half-Heusler NiSbZr
functional: r2SCAN
shear modulus: 60.7 GPa
Young's modulus: 158 GPa
Poisson ratio: 0.30
density: 7.90 g/cm³
hydrostatic bulk modulus: 133 GPa
universal anisotropy index: 0.23

zincite (OZn)
functional: r2SCAN
elastic constant (C11): 210 GPa
elastic constant (C12): 129 GPa
elastic constant (C13): 113 GPa
elastic constant (C33): 220 GPa
elastic constant (C44): 38.1 GPa
expt.: C11 209.7 GPa (single crystal, 300 K), C12 121.1 GPa (zincite, single crystal, 298 K), C13 105.1 GPa (zincite, single crystal, 298 K), C33 210.9 GPa (single crystal), C44 44.1 GPa (zincite, single crystal, 298 K)

Li2Ca3PuO6 (C2/m)
functional: r2SCAN
hole mass (at 7° from the normal to the ab plane): 15 m_e
hole mass (along b): 19 m_e

C$_{14}$H$_{15}$NO$_{6}$ (P$\bar{1}$, no. 2)
functional: r2SCAN+rVV10
electrons per atom (filled shells, N 2p): 1.9
band centre from the valence band top (filled shells, N 2p): -7.65 eV

Br$_{6}$K$_{2}$LaNa (P2$_{1}$/c, no. 14)
functional: r2SCAN+rVV10
field gradient Vzz (K): -0.81 ×10²¹ V/m²
field gradient's asymmetry (K): 0.61
quadrupole coupling size (K): 1.18 MHz
highest NQR line (K): 0.624 MHz
field gradient Vzz (Na): 0.157 ×10²¹ V/m²
field gradient's asymmetry (Na): 0.44

Cl$_{4}$PdRb$_{2}$ (P4/mmm, no. 123)
functional: r2SCAN+rVV10
field gradient Vzz (Rb): 1.61 ×10²¹ V/m²
field gradient's asymmetry (Rb): 0.60
quadrupole coupling size (Rb): 5.18 MHz
highest NQR line (Rb): 2.74 MHz
field gradient Vzz (Cl): 17.8 ×10²¹ V/m²
field gradient's asymmetry (Cl): 0.15

Bi$_{3}$Eu$_{5}$ (P6$_{3}$/mcm, no. 193)
functional: r2SCAN+rVV10
sunlight absorbed by an opaque piece: 62 %
daylight through a 10 nm film: 35 %
width of hyperbolic range: 0.00 eV
mean interband ε2 from 800 to 2500 nm: 10

Fr3IF2 (Immm)
functional: HSE06
computed band gap: 4.74 eV

MnNd$_{4}$OSe$_{6}$ (P6$_{3}$mc, no. 186)
functional: r2SCAN
hole mass (in the ab plane): 1.8 m_e
hole mass (along c): 1.5 m_e

B$_{2}$Ru$_{5}$TiV$_{2}$ (P4/mbm, no. 127)
functional: r2SCAN
net magnetic moment: 0.00 μB/atom

Ca$_{3}$Al$_{2}$(SO$_{4}$)(OH)$_{2}$F$_{8}$·2H$_{2}$O (C2/c, no. 15)
functional: r2SCAN
electrons per atom (filled shells, O 2p): 5.0
band centre from the valence band top (filled shells, O 2p): -2.72 eV
electrons per atom (filled shells, F 2p): 5.7
band centre from the valence band top (filled shells, F 2p): -3.06 eV

Cu$_{4}$Pd$_{2}$Pt$_{3}$ (C2/m, no. 12)
functional: r2SCAN
absorption of a small sphere in water (400 to 700 nm): 16 μm²/μm³
absorption of a small sphere in water (700 to 1350 nm): 3.4 μm²/μm³

IrK$_{2}$LuO$_{6}$ (Fm$\bar{3}$m, no. 225)
functional: r2SCAN
sizes of spin moments (with spin-orbit coupling, Ir): 0.55 μB

Na3LaEr2Te6 (C2/m)
functional: r2SCAN+rVV10
mean Bader basin volume (Na): 10.1 Å³
mean Bader basin volume (La): 23.1 Å³
mean Bader basin volume (Er): 17.1 Å³
mean Bader basin volume (Te): 48.8 Å³

Sc4Co3Ag (P4/mmm)
functional: r2SCAN
bulk modulus: 94 GPa

C$_{15}$H$_{14}$F$_{2}$N$_{2}$O (P2$_{1}$2$_{1}$2, no. 18)
functional: r2SCAN+rVV10
quadrupole coupling size (N): 4.63 MHz
highest NQR line (N): 3.78 MHz
field gradient Vzz (F): 27.4 ×10²¹ V/m²
field gradient's asymmetry (F): 0.16

InPd$_{2}$Si (Pmmn, no. 59)
functional: r2SCAN
interband ε2 (0.5 eV): 36
interband ε2 (0.75 eV): 32
interband ε2 (1 eV): 31
interband ε2 (1.25 eV): 28
interband ε2 (1.5 eV): 20
interband ε2 (2 eV): 16

ScCrTeO6 (P-31c)
functional: r2SCAN+U
electrons per atom (filled shells, Te 5p): 1.2
band centre from the valence band top (filled shells, Te 5p): -6.29 eV
electrons per atom (filled shells, O 2p): 5.0
band centre from the valence band top (filled shells, O 2p): -3.38 eV

Ca$_{2}$CuSi$_{2}$ (C2/m, no. 12)
functional: r2SCAN
permittivity at 633 nm (ε1): 9.7
permittivity at 633 nm (ε2): 13

MgGeF4 (C2)
functional: r2SCAN+rVV10
formation energy: -3.00 eV/atom

Ca$_{3}$PtSr (Cmmm, no. 65)
functional: r2SCAN
mean Bader basin volume (Sr): 33.2 Å³
mean Bader basin volume (Ca): 28.0 Å³
mean Bader basin volume (Pt): 53.3 Å³

C10H10AuN2O2S8 (P2_1/c)
functional: r2SCAN+rVV10
quadrupole coupling size (O): 10.3 MHz
highest NQR line (O): 2.74 MHz

AuBaGa (P2$_{1}$3, no. 198)
functional: r2SCAN
states at the Fermi level: 0.23 per eV per atom

AgSb$_{2}$Sr (Pnma, no. 62)
functional: r2SCAN+rVV10
formation energy: -0.59 eV/atom

Ag$_{2}$O$_{6}$TeTi (R3, no. 146)
functional: HSE06
computed least direct gap: 2.48 eV
computed band gap with spin-orbit coupling: 2.41 eV
computed least direct gap with spin-orbit coupling: 2.44 eV

O$_{18}$P$_{4}$V$_{2}$Zn$_{3}$ (Fmm2, no. 42)
functional: r2SCAN + SOC
r2SCAN gap with the coupling: 1.73 eV

AuBr$_{2}$K$_{5}$O$_{2}$ (Pbam, no. 55)
functional: HSE06
computed band gap: 3.43 eV

AuCuInRh (Pmmm, no. 47)
functional: r2SCAN
nearest neighbours (Cu–Au): 2.72 Å
nearest neighbours (Rh–In): 2.72 Å

Na$_{2}$B$_{2}$O$_{4}$(OH)$_{4}$·6H$_{2}$O (P$\bar{1}$, no. 2)
functional: GW (G0W0@r2SCAN)
computed least direct gap: 8.56 eV
quasiparticle weight at valence top: 0.81
quasiparticle weight at conduction bottom: 0.84

BiF$_{7}$Pb (P2$_{1}$, no. 4)
functional: HSE06
computed band gap: 3.19 eV

Ca$_{7}$In$_{3}$O$_{2}$ (Cmmm, no. 65)
functional: r2SCAN
plasma frequency: 2.39 eV
rms Fermi velocity: 4.15 ×10⁵ m/s
resistivity times mean free path: 39.1 ×10⁻¹⁶ Ω m²
lowest plasma frequency: 1.56 eV
highest plasma frequency: 2.79 eV
resistivity times mean free path along best axis: 28.5 ×10⁻¹⁶ Ω m²

CaO$_{5}$Se$_{2}$ (Pbcn, no. 60)
functional: r2SCAN + SOC
valence spin splitting: 0.00 meV
valence spin splitting coefficient α: 0.00 eV Å
conduction spin splitting: 0.00 meV
conduction spin splitting coefficient α: 0.00 eV Å